Computed values

We ran DFT (PBEsol) on rorisite (CaClF) and found that its frequency of the lowest Γ-point optical mode (negative values denote imaginary frequencies) is 140.4 1/cm.
We ran DFT (PBEsol) on AuCu4Y (F-43m) ((001)-plane biaxial strain: +1.5%) and found that its DOS near EF (about ±0.2 eV) is 0.556 states/eV per atom.
We ran r2SCAN+D4 on demicheleite-(Br) (bismuth sulfide bromide) (Pnma) ((010)-plane biaxial strain: +1%) (remark: doubtful) and found that its directional harmonic mean hole mass ⟨1/mh*⟩⁻¹ is 1.226 m_e.
We ran DFT (PBEsol) on HfO6Sr2Ta (P4/mmm) and found that its DOS near EF (about ±0.2 eV) is 0.204 states/eV per atom.
We ran GFN1-xTB (tight binding) on ruthenium(IV) oxide (P42/mnm) ((001)-plane biaxial strain: +2.4%) and found that its E_strained − E_unstrained is 12.04 meV/atom and its average of the two in-plane principal stresses (tension taken as positive) is 5.965 GPa.
We ran DFT (PBE) on CuO2P (P4mm) and found that its formation energy per atom is -0.40 eV/atom.
When tetradymite-type Sb2SeTe2 (R-3m) is calculated with B3PW91 (remark: doubtful: the step to a band edge, which was taken from another method's bands, may not hold here), the computed energy band gap is 0.00 eV. Measurements on it find a band gap of 0.34 eV (296 K, optical transmission).
We ran DFT (PBE) on Cs2Ge2Cl3I3 (P-4m2) (remark: without LO-TO splitting) and found that its highest-frequency Γ mode without LO–TO splitting is 156 1/cm.
When copper is calculated with DFT (PBEsol), the V/N is 11.3 Å³ per atom. In experiments on Cu (Fm-3m), the volume is 11.79 Å³/atom (293 K, diffraction).
When Al2GaN4Y (P-42m) is calculated with HSEsol, the computed minimum direct band gap is 3.821 eV.
We ran DFT (LDA) on a sheet of WTe2 (+2% biaxial strain in its plane) and found that its computed minimum direct band gap is 0.987 eV.
When Al2BaO6Zr (R32) is calculated with rigid-ion Morse (force field), the V/N is 10.9 Å³ per atom.